DFT results

Compound  Symmetry  Case  experimental value  Functional  Remark  Result
B2AlP2As  P3m1, #156  +2.4% axial strain along [0001] at fixed cross-section  -  PBE  without LO-TO splitting  highest-frequency Γ mode without LO–TO splitting 706 cm⁻¹
rubidium tin fluoride RbSnF3  Pm-3m, #221  -  -  PBE  -  minimum optical phonon frequency ω_min at the Γ point (imaginary modes negative) -171.7 cm⁻¹
calcium titanium tin oxide Ca2TiSnO6  P4/mmm, #123  -  -  PBEsol  doubtful  CBM effective mass 0.65 m_e
WMoGeSi3  Amm2  -2.25% uniaxial strain along [010]  -  CHGNet 0.3.0 (machine-learned potential)  -  atomic volume 14.0 Å³ per atom
InGa4AlP6  R3  +2% biaxial strain in the (0001) plane  -  r2SCAN+D3(BJ)  -  strain energy per atom 9.892 meV/atom; average of the two in-plane principal stresses (tension taken as positive) 3.709 GPa
silicon disulfide  P2_1/c, #14  -  SiS2 (Ibam): formation enthalpy = -250 kJ/mol (298 K, thermochemical tables)  PBE+D3  doubtful: it includes the strain energy of another functional's geometry  E_form -0.74 eV per atom
PbZrO3  I4/m  -  PbZrO3 (Pbam): volume = 14.27 Å³/atom (100 K, diffraction)  MACE-MPA-0 (machine-learned potential)  -  atomic volume 18.2 Å³ per atom
benitoite-type barium zirconium silicate  -  -3% biaxial strain parallel to (0001)  -  PBE  -  strain energy per atom 14.01 meV/atom; average of the two in-plane principal stresses (tension taken as positive) -5.139 GPa
Al3PAsSb  Imm2, #44  -  -  WC  -  E_form -0.36 eV per atom
scheelite-type calcium tungstate  -  -  -  HSE06@PBE  -  theoretical minimum direct band gap 5.955 eV
tantalum niobium molybdenum phosphide TaNbMo4P6  Cm, #8  -  -  PBEsol  doubtful: the average over energy may be far from the value at the Fermi level itself, and can even change the other way  density of states within about 0.4 eV of the Fermi energy 0.430 states/eV per atom
rutile ruthenium dioxide  -  (001) in-plane biaxial strain of +2.4%, no out-of-plane cell relaxation  -  r2SCAN+rVV10  -  density of states within about 0.2 eV of the Fermi energy 0.545 states/eV per atom
Ga2CO  P3m1, #156  P = 2.5 GPa  -  PBE  -  atomic volume 12.6 Å³ per atom
zirconium molybdenum chromium nitride Zr2Mo5CrN8  P2/m, #10  -  -  PBEsol  -  density of states within about 0.4 eV of the Fermi energy 0.451 states/eV per atom
lead zirconium niobium oxide Pb3ZrNb2O9  P4mm, #99  ε_[001] = +0.8%, uniaxial  -  r²SCAN  -  density of states within about 0.4 eV of the Fermi energy 0.285 states/eV per atom; strain energy per atom 0.544 meV/atom; σ_uniaxial (tensile > 0) 1.654 GPa
Sc2BiNiO6  R3  -  -  MACE-MPA-0 (machine-learned potential)  -  minimum optical phonon frequency ω_min at the Γ point (imaginary modes negative) 128.9 cm⁻¹
strontium tin titanium oxide Sr3SnTiO7  I4mm, #107  -  -  PBEsol  -  direction-averaged hole mass m_h (harmonic mean) 1.394 m_e
ZrWAl6  C2/m  +1% biaxial strain in the (001) plane  -  SevenNet-l3i5 (machine-learned potential)  -  atomic volume 16.3 Å³ per atom
manganese tungsten silicide MnW2Si  Fm-3m, #225  -  -  MACE-MPA-0 (machine-learned potential)  not the ground state  minimum optical phonon frequency ω_min at the Γ point (imaginary modes negative) -110.6 cm⁻¹
BaS2  C2/c  +3% biaxial strain in the (001) plane, other dimensions held  -  PBEsol  -  minimum optical phonon frequency ω_min at the Γ point (imaginary modes negative) 64.80 cm⁻¹; mean clamped-ion dielectric constant 5.100; orientationally averaged refractive index in the long-wavelength limit 2.258
magnesium zinc oxide MgZn2O3  Cm, #8  +3.6% biaxial strain parallel to (100)  -  r²SCAN  -  largest Zn–ligand distance in the first coordination shell 2.016 Å; lattice strain perpendicular to the (100) planes -3.925 %
NbMoS3Se  -  sheet  -  r²SCAN  -  density of states within about 0.2 eV of the Fermi energy 0.417 states/eV per atom
magnesium cadmium zinc sulfide MgCdZnS3  P3m1, #156  -  -  PBE  -  minimum optical phonon frequency ω_min at the Γ point (imaginary modes negative) 44.31 cm⁻¹; mean clamped-ion dielectric constant 5.277; orientationally averaged refractive index in the long-wavelength limit 2.297
zirconium molybdenum selenide ZrMoSe4  -  atomically thin sheet, in-plane uniaxial ε = +0.5%, ⊥ shortest lattice translation  -  PBE  -  theoretical bandgap energy 0.00 eV